tetragonal thallium gallium antimonide TlGaSb2 [P4/mmm], at the lattice parameters of TlGaBi2
functional: rev-vdW-DF2
remark: doubtful: the k-mesh, or the interpolation on it, may be too coarse
density of states within about 0.2 eV of the Fermi energy: 0.436 states/eV per atom
average Fermi velocity: 6.670 10⁵ m/s

CdNiTe2 [R-3m]
functional: vdW-DF
computed energy gap: 0.0 eV

rhombohedral Pb6PAs3 [R-3m], ε_biax = +0.5% in the (0001) plane
functional: PBE
strain-induced change in total energy: 0.178 meV/atom
average in-plane stress (tensile positive): 0.192 GPa

TaAs2 [C2/m], +1.6% biaxial strain in the (010) plane
functional: PET-OMAD-S+D3(BJ) (machine-learned potential)
strain-induced change in total energy: 7.859 meV/atom
average in-plane stress (tensile positive): 4.526 GPa

tetragonal Zr3Si5C8 [P-4], ε_biax = +1% in the (100) plane
functional: LDA
computed direct gap Eg,dir: 0.286 eV

C15 YAl2
functional: r²SCAN
bulk modulus K: 85 GPa
experiment: bulk modulus = 80 GPa

monoclinic Fe3IrPt3Ni intermetallic [P2/m]
functional: PBEsol
magnetic moment: 1.3 μB/atom

orthorhombic GeTiO4 [Cmmm]
functional: SevenNet-l3i5+D3(BJ) (machine-learned potential)
formation energy: -2.4 eV per atom

orthorhombic iron cobalt nickel boride Fe2CoNiB2 [Pma2]
functional: PBEsol
magnetic moment: 0.7 μB/atom

orthorhombic copper oxide CuO2 [Cmcm], under 20 GPa
functional: r2SCAN+D3(BJ)
density of states within about 0.2 eV of the Fermi energy: 0.731 states/eV per atom

rhombohedral InGaPAs [R3m], ε_biax = +0.5% in the (0001) plane
functional: PBE
remark: without LO-TO splitting
highest-frequency Γ mode without LO–TO splitting: 323 1/cm

wurtzite LiCl
functional: PET-OMat-S (machine-learned potential)
remark: without LO-TO splitting
highest-frequency Γ mode without LO–TO splitting: 369 1/cm
experiment: LiCl (Fm-3m): highest zone-centre phonon = 201 cm⁻¹ (film, far-infrared transmission)

BaSrTa2O6 [P4/mmm]
functional: r²SCAN
cell length a: 4.062 angstrom
c-axis length: 8.120 angstrom
theoretical density: 8.463 g/cm³
average nearest-neighbor distance: 2.190 angstrom

Co2Si-type Ni2Ge, ε_biax = -2% in the (100) plane
functional: PBE
maximum first-shell bond length around germanium: 2.969 angstrom
(100) out-of-plane strain: 3.103 %

cubic Laves phase ZrCo2
functional: WC
density of states within about 0.2 eV of the Fermi energy: 1.306 states/eV per atom
largest local spin magnetic moment μ_spin: 0.000 μ_B

cubic GeTe [Fm-3m]
functional: HSE06
remark: doubtful: the step to a band edge, which was taken from another method's bands, may not hold here
computed direct gap Eg,dir: 0.550 eV

orthorhombic KEuPd5Cu5 intermetallic [Cmm2]
functional: PBEsol
computed energy gap: 0.0 eV

ScAl3B2N6 [P3m1], at 4 GPa
functional: PBE
mean atomic volume: 10 Å³/atom

tetragonal silver aluminum gallium sulfide Ag2AlGaS4 [I-4]
functional: PBE0@PBE
computed direct gap Eg,dir: 3.266 eV

cubic cesium indium molybdenum sulfide CsInMoS4 [F-43m]
functional: PET-OMat-S (machine-learned potential)
lowest optical-branch frequency at the BZ center (negative for an imaginary mode): -71.71 1/cm

tetragonal barium aluminum zirconium oxide BaAl2ZrO6 [P4/mmm]
functional: HSE06@PBE
computed energy gap: 3.5 eV

orthorhombic ZrSnHf2Si4O16 [Immm], -3.6% (001) biaxial strain, out-of-plane dimension fixed
functional: HSE06@PBE
computed energy gap: 4.4 eV

CdHg3Zn2O6 [P3m1], at 9 GPa
functional: r²SCAN
mean atomic volume: 14 Å³/atom

cubic GeSiO4 [F-43m]
functional: r²SCAN
formation energy: -2.3 eV per atom

NaLaHf2O6 [P4/mmm]
functional: HSE06@PBE
computed energy gap: 5.4 eV

α-Si3N4 [P31c]
functional: PBEsol
cell length a: 7.771 angstrom
c-axis length: 5.633 angstrom
theoretical density: 3.163 g/cm³
average nearest-neighbor distance: 1.732 angstrom
smallest first-neighbour distance of nitrogen: 1.726 angstrom
maximum first-shell bond length around nitrogen: 1.753 angstrom
experiment: a = 7.759, c = 5.613 Å (α), density = 3.2 g/cm³ (α, ceramic, hot pressed)

Pb2ZrTiO6 [P4mm]
functional: PET-OMat-S (machine-learned potential)
θD from elastic constants: 312.7 K

trigonal NbSi2C2Sn [P3m1]
functional: PBEsol
mean atomic volume: 15 Å³/atom

cubic perovskite NaTaO3
functional: PBE0@PBE
computed direct gap Eg,dir: 5.538 eV
experiment: NaTaO3 (perovskite, Pnma): band gap = 3.96 eV

rhombohedral RbLuAsI [R3m], under 2 GPa
functional: MACE-MPA-0 (machine-learned potential)
mean atomic volume: 32 Å³/atom

orthorhombic titanium niobium nitride TiNb7N8 [Pmmm]
functional: PBEsol
mean atomic volume: 10 Å³/atom

monoclinic Nb2AsP [Cm], ε = +2% along [001], all other strain components zero
functional: PET-OMat-S (machine-learned potential)
strain-induced change in total energy: 6.012 meV/atom
uniaxial stress σ (positive in tension): 5.475 GPa